DFT results

| compound | space group | system | method | remark | calculated minimum vertical band gap [eV] | experimental value |
|---|---|---|---|---|---|---|
| rock-salt ZnO | Fm3̄m | [001] axis strained uniaxially by -1.5% | DD-RSH-CAM | - | 4.625 | unstrained ZnO (P63mc): band gap 3.2 eV (300 K) |
| Na₃In₂GaO₆ | P3̄1m | [0001] axis strained uniaxially by -1% | evGW0@r2SCAN | - | 4.412 | - |
| CsNbTeO₆ | P312 | - | DD-PBE0 | - | 4.830 | - |
| Sc₄In₃N₇ | R3m | - | AM05 | - | 1.294 | - |
| ordered Mg₀.₄Cd₀.₆Se | R3m | - | LDA | - | 0.997 | - |
| ordered In₀.₂₅Ga₀.₂₅Al₀.₅N | C2/m | P = 7.5 GPa | evGW@r2SCAN | - | 4.001 | - |
| KNa2P | Fm-3m | - | GGA-PBEsol | - | 0.993 | - |
| Ge2SnS2Te | P3m1 | - | r²SCAN | doubtful: it relaxed to a cell whose proportions differ from the given one's by over 8% | 0.698 | - |
| β-cristobalite SiO₂ | I4̄2d | - | GW (G0W0@PBEsol) | - | 8.853 | SiO2 (P42/mnm): optical gap 8.75 eV (single crystal, 290 K, optical absorption threshold) |
| ordered In₀.₅Ga₀.₅S₀.₅Se₀.₅ | P3m1 | ε_biax = -1.5% in the (0001) plane | HSE06+D3(BJ) | - | 1.766 | - |
| YIn₃GaN₅ | R3m | - | DD-r2SCANH | - | 1.346 | - |
| ordered Mg₀.₅Cd₀.₅O | R3̄m | - | TASK | - | 3.376 | - |